In the lab, Ta2O5 (Pmmm) shows a volume of 12.73 Å³/atom (diffraction). We ran r2SCAN+D3(BJ) on Ta2O5 (Pmmn) and found that its average volume per atom is 13.7 A^3/atom.
We ran r2SCAN meta-GGA on ScGa2N3 (Imm2) and found that its lowest Γ-point phonon frequency excluding acoustic modes (imaginary reported as negative) is 165.7 cm-1, its direction-averaged lattice contribution to the thermal conductivity at 300 K is 65.21 W/(m K) and its orientation-averaged phonon thermal conductivity at 300 K for isotopically pure material is 68.69 W/(m K).
When hexagonal ZnTe (P63mc) (+4.5% [0001] uniaxial strain) is calculated with r2SCAN meta-GGA, the strain-induced change in total energy is 15.02 meV per atom and the uniaxial normal stress (compression negative) is 3.783 GPa.
When NaCuMgSnSe4 (I-4) is calculated with PET-MAD-S 1.6 (machine-learned potential), the average volume per atom is 26.7 A^3/atom.
We ran PET-MAD-S 1.6 (machine-learned potential) on BaSrAuBi (F-43m) (remark: without LO-TO splitting) and found that its highest optical phonon frequency at Γ is 99 cm-1.
We ran DFT-LDA on CdCu2O3 (Pmmn) (remark: doubtful: a missing or small moment may come from starting with too little spin, or none) and found that its DOS near EF (about ±0.4 eV) is 0.282 states/eV per atom.
When Tl2AsPF8 (C2) is calculated with r2SCAN meta-GGA, the orientationally averaged electronic relative permittivity εr,∞ is 2.584 and the orientationally averaged refractive index in the long-wavelength limit is 1.607.
When LiAlSe2 (I-42d) is calculated with HSE06 hybrid DFT, the a is 5.867 Å, the lattice parameter c is 10.78 Å, the ρ is 3.435 g/cm3, the mean distance to the closest neighbouring atom is 2.436 Å and the Se–neighbour distance averaged over the 4 closest atoms is 2.476 Å.
As measured, Ni (Fm-3m) has an ordered moment of 0.6 μB (for Ni, reduced to saturation at 0 K). We ran vdW-DF-C09 on hcp Ni and found that its DOS near EF (about ±0.2 eV) is 1.995 states/eV per atom, its ⟨vF⟩ is 1.990 10⁵ m/s, its spin polarisation near the Fermi level is -82.92 % and its highest spin magnetic moment among all atomic sites is 0.644 μB.
We ran GLLB-SC on BeSiP2 (Pna21) and found that its conduction-band effective mass is 0.35 m0.
We ran SevenNet-0 (machine-learned potential) on CdB2GeO6 (R-3) and found that its single-crystal elastic constant C44 is 38.34 GPa, its Poisson's ratio from the Hill-averaged bulk and shear moduli is 0.304, its vL (polycrystal) is 6.589 km/s, its S-wave velocity of the polycrystalline material is 3.493 km/s and its elastic-constant Debye temperature TD is 537.4 K.
We ran rVV10 on InSb3Se2Te4 (R3m) and found that its lowest Γ-point phonon frequency excluding acoustic modes (imaginary reported as negative) is 18.58 cm-1.